| Crystal | Symmetry | Case | measured | Functional | Remark | Result |
|---|---|---|---|---|---|---|
| Al4PAs2Sb | Pm | Ge substituting for Sb, 1 in 4 | - | DFT-PBE | doubtful: it includes the strain energy of another functional's geometry | energy of substitution 0.66 eV |
| (11-20)-oriented AsCd₂I surface | R3m, no. 160 | 4.5-Å-thick slab | - | DFT-PBEsol | - | E_vac − E_VBM 5.56 eV |
| AlGa₂InO₆ | Cm, no. 8 | - | - | DFT-PBEsol | - | average distance between Ga and its 4 nearest neighbours 1.855 Å; average distance between In and its 4 nearest neighbours 2.124 Å |
| (010)-oriented O₂Zr surface | Pnma, no. 62 | 4.0-Å-thick slab | O2Zr (amorphous): mean surface energy 0.5 J/m² (surface in air, drop solution calorimetry) | DFT-PBEsol | - | surface energy per unit area 0.55 J m-2 |
| C₃Pb₃Si₂ | - | neutral carbon vacancy (site 2 of 3) in a sheet, 32-atom supercell, elemental reference states | - | DFT-PBEsol | doubtful: it includes the strain energy of another functional's geometry | ΔEf -1.97 eV |
| (100)-oriented AuCu₂Sn surface | Ama2, no. 40 | 8.7-Å-thick slab | - | PBE+rVV10L | - | workfunction 4.56 eV |
| C₄Nb₃Zr | R-3m, no. 166 | - | - | DFT-r2SCAN | - | atomic volume 11.7 Å³/atom |
| Al₂Fe₄NbTa | R-3m, no. 166 | - | - | DFT-PBE | - | lowest zone-centre optic mode frequency (negative when imaginary) 139.3 cm^-1 |
| CoNiSi2 | Pmm2 | - | - | DFT-PBE | - | unit cell dimension a 2.907 Å; unit-cell parameter b 3.320 Å; c 4.747 Å; calculated density 6.299 g/cm3; avg. NN distance rNN 2.356 Å; minimum interatomic distance 2.349 Å |
| S₃SeSn₄ | Pm-3m, no. 221 | - | - | DFT (LDA) | - | maximum phonon frequency at Γ (simulation cell) 114.6 cm^-1 |
| (010)-oriented HfO₄Sn surface | Cmmm, no. 65 | 10.2-Å-thick slab | - | DFT (LDA) | - | E_vac − E_VBM 7.19 eV |
| AgSe | F-43m, no. 216 | - | - | DFT-PBE | - | unit cell dimension a 5.964 Å |
| HfO₄Si | I4₁md, no. 109 | - | HfO4Si (I41/amd): volume 10.73 Å³/atom (diffraction) | MACE-MPA-0 (machine-learned potential) | - | atomic volume 10.3 Å³/atom |
| Ga2AlNAs2 | Pm | neutral Al interstitial, 24-atom cell, from the pure elements | - | r2SCAN+rVV10 | doubtful: it includes the strain energy of another functional's geometry | ΔEf 1.89 eV |
| MnTe | P6₃/mmc, no. 194 | neutral tellurium vacancy, 32-atom supercell | - | DFT-PBEsol | not the ground state | average DOS within approximately ±0.4 eV of the Fermi level 0.897 states/eV per atom; electron spin polarization in an energy window around EF -30.78 %; cell spin magnetic moment 60.85 Bohr magnetons; maximum site-projected spin moment 3.762 Bohr magnetons |
| In₂N₅Sc₂Y | R-3m, no. 166 | carbon atom occupying a nitrogen lattice site (next to 3 Sc and 3 Y), 20% C-doped | - | DFT-PBEsol | - | unit cell dimension a 3.284 Å; c 40.59 Å; doped-site bond distance d_avg, averaged over the 6 nearest neighbours 2.408 Å; change in average atomic volume 2.262 % |
| (010)-oriented RhRu₃ surface | Pmmn, no. 59 | 4.3-Å-thick slab | - | DFT-PBEsol | - | average DOS within approximately ±0.2 eV of the Fermi level 1.726 states/eV per atom |
| β-PbO | Pbcm | sheet, 1 layer | bulk PbO (P4/nmm): smallest direct gap 2.84 eV (300 K, optical absorption) | HSE06@PBE | - | theoretical smallest valence-to-conduction band gap at the same k-point 3.934 eV |
| C₅Si₄Sn | P3m1, no. 156 | phosphorus atom occupying a carbon lattice site (site 3 of 5), 1 out of 20 | - | DFT (LDA) | - | unit cell dimension a 3.193 Å; c 13.09 Å; doped-site bond distance d_avg, averaged over the 4 nearest neighbours 2.181 Å; change in average atomic volume 2.772 % |
| (111)-oriented α-Li₂O surface | - | 15.9-Å-thick slab | - | HSE06@PBE | - | E_vac − E_VBM 5.21 eV |
| Al₄AsPSb₂ | Cm, no. 8 | - | - | DFT-PBE | doubtful | average ε∞ 10.79 |
| As₂Br₃Ca₆I₃ | P-4m2, no. 115 | - | - | SevenNet-l3i5 (machine-learned potential) | - | atomic volume 32.7 Å³/atom |
| HfO₁₂Pb₄Ti₂Zr | I4mm, no. 107 | - | - | DFT-PBEsol | - | enthalpy of formation -2.50 eV per atom |
| α-OSn | - | antimony atom occupying a tin lattice site, 12.5% Sb-doped | - | rev-vdW-DF2 | - | average DOS within approximately ±0.4 eV of the Fermi level 0.120 states/eV per atom |